HSE06 gives cubic Ca₄Po₃Te [#221] ((001)-plane biaxial strain: +1.2%) a calculated lowest direct band-gap energy E_dir of 2.216 eV.
HSE06 gives hexagonal CaPdO₃ [#186] a calculated lowest direct band-gap energy E_dir of 3.627 eV and a direction-averaged hole mass mh (harmonic mean) of 2.013 m₀.
HSE06 gives wurtzite CdSe a calculated lowest direct band-gap energy E_dir of 1.579 eV. Experiment gives it a band gap of 1.8 eV (hexagonal).
evGW0@r2SCAN gives tetragonal Al₅P₂AsSb₂ [#119] a calculated lowest direct band-gap energy E_dir of 1.639 eV.
PBEsol gives tetragonal AgCuCdSiTe₄ [#82] ((110)-plane biaxial strain: +1%) a calculated lowest direct band-gap energy E_dir of 0.188 eV.
r2SCANh predicts that monoclinic RbLiCdO₂ [#12] has a calculated lowest direct band-gap energy E_dir of 2.508 eV.
LDA predicts that rhombohedral GaBAs₂ [#160] ((10-10) biaxial strain, ε∥ = +1%, ε⊥ = 0) has a calculated lowest direct band-gap energy E_dir of 0.318 eV.
B1WC predicts that cubic TiRhAs [#216] (+1% axial strain in the [111] direction) has a calculated lowest direct band-gap energy E_dir of 2.568 eV.
HSE06 gives tetragonal AgAlSnS₄ [#82] (constrained to the AgAlSnSe₄ lattice) a calculated lowest direct band-gap energy E_dir of 2.569 eV.
HISS gives trigonal Ba₂TeH₂ [#164] (at p = 8 GPa) a calculated lowest direct band-gap energy E_dir of 2.721 eV.
r2SCAN predicts that tetragonal Ga₅P₄As [#119] (constrained to the Al₅P₄As lattice) has a calculated lowest direct band-gap energy E_dir of 1.753 eV. Experiment gives GaP0.8As0.2 (alloy, F-43m) a smallest direct gap of 2.44 eV (polycrystal, 1e+17 carriers per cm³, 300 K, electroreflectance).
evGW@r2SCAN gives rhombohedral Sc₃InS₆ [#146] a calculated lowest direct band-gap energy E_dir of 3.741 eV.
HSE06 gives rhombohedral PbSi₆C₇ [#160] a calculated lowest direct band-gap energy E_dir of 1.759 eV.
HSE06 gives orthorhombic Rb₂AuAs [#63] (constrained to the Cs₂AuAs lattice) a calculated lowest direct band-gap energy E_dir of 1.233 eV.
PBEsol+SOC gives CsHO [Cmc21] (on the lattice of FrHO) a calculated lowest direct band-gap energy E_dir of 3.632 eV.
HSE06 gives monoclinic Ca₆Se₃O₂ [#12] ((001)-plane biaxial strain: +0.5%) a calculated lowest direct band-gap energy E_dir of 1.090 eV.
DD-r2SCANH+SOC gives monoclinic LaLu₃N₂Se₂F₂ [#8] ((010)-plane biaxial strain: -1%) a calculated lowest direct band-gap energy E_dir of 3.365 eV.
evGW@r2SCAN gives InGaS2Se [Cmc21] (-0.75% uniaxial strain along [010]) a calculated lowest direct band-gap energy E_dir of 2.929 eV.
N12-SX predicts that scheelite LuVO₄ has a calculated lowest direct band-gap energy E_dir of 4.041 eV. In the lab, LuVO4 (I41/amd) shows a band gap of 3.8 eV (single crystal).
WC gives trigonal SiGe [#164] ((0001)-plane biaxial strain: -0.75%) (remark: doubtful: the gap is so narrow that the bands may be crossed or inverted) a calculated lowest direct band-gap energy E_dir of 0.129 eV.
HSE06 gives cubic Hf₃N₄ (-3% axial strain in the [110] direction) a calculated lowest direct band-gap energy E_dir of 1.879 eV, a strain energy per atom of 11.46 meV per atom and a σ_uniaxial (tensile > 0) of -12.00 GPa. In experiments on unstrained Hf3N4 (I-43d), the band gap is 2.05 eV (soft X-ray absorption and emission spectroscopy).
DD-r2SCANH gives β-Si₃N₄ (-1% axial strain in the [0001] direction) a calculated lowest direct band-gap energy E_dir of 7.370 eV. Experimentally, unstrained Si3N4 (c (cubic), Fd-3m) has a band gap of 4.8 eV.
TASK gives monoclinic InAl₃SbAs₃ [#6] (constrained to the InGa₃SbAs₃ lattice) a calculated lowest direct band-gap energy E_dir of 1.739 eV.
r2SCAN+D4 gives trigonal MgZn₅S₃Te₃ [#156] a calculated lowest direct band-gap energy E_dir of 0.667 eV.
r2SCAN+SOC gives B1 PbS (+0.5% axial strain in the [110] direction) a calculated lowest direct band-gap energy E_dir of 0.298 eV. When unstrained PbS (rocksalt, Fm-3m) is measured, the smallest direct gap is 0.41 eV (300 K).
HSE06 predicts that wurtzite-derived Mg₂PN₃ (+1% axial strain in the [001] direction) has a calculated lowest direct band-gap energy E_dir of 5.837 eV.
HSE06+D3(BJ) predicts that triclinic V₂O₅ [#2] (-1% axial strain in the [100] direction) has a calculated lowest direct band-gap energy E_dir of 3.602 eV, a strain energy per atom of 0.141 meV per atom and a σ_uniaxial (tensile > 0) of -0.339 GPa. Measurements on unstrained V2O5 (Pmmn) find a smallest direct gap of 2.3 eV (powder, diffuse reflectance).
QSGW gives trigonal ScInAlN₃ [#156] a calculated lowest direct band-gap energy E_dir of 4.030 eV.
HSE06 gives orthorhombic LaLu₃Se₄F₄ [#44] a calculated lowest direct band-gap energy E_dir of 2.802 eV.
HSE06 gives tetragonal CsMgP [#129] a calculated lowest direct band-gap energy E_dir of 2.066 eV.
SCC-DFTB (tight binding) gives lonsdaleite Si a calculated lowest direct band-gap energy E_dir of 1.258 eV. Measurements on Si (diamond, Fd-3m) find a smallest direct gap of 3.4 eV (approximate).
r2SCAN+D3(BJ) predicts that orthorhombic CsMgAgTe₂ [#67] has a calculated lowest direct band-gap energy E_dir of 2.718 eV.